Nb<sub>5</sub>C<sub>2</sub>N<sub>3</sub> in R-3m
functional: MACE-MPA-0 (machine-learned potential)
formation energy: -0.80 eV per atom

NbTaNa<sub>2</sub>O<sub>6</sub> in Pmm2
functional: DFT (LDA)
remark: doubtful: it includes the strain energy of another functional's geometry
formation energy: -2.89 eV per atom

ScBN2 in P3m1
functional: PBE0
calculated smallest direct gap: 3.881 eV

A-type dipraseodymium trioxide in P-3m1, biaxially strained by +1% in the (10-10) plane
functional: DFT (PBE)
volume: 15.4 Å³ per atom
measured: unstrained Pr2O3 (P321): volume = 15.40 Å³/atom (diffraction)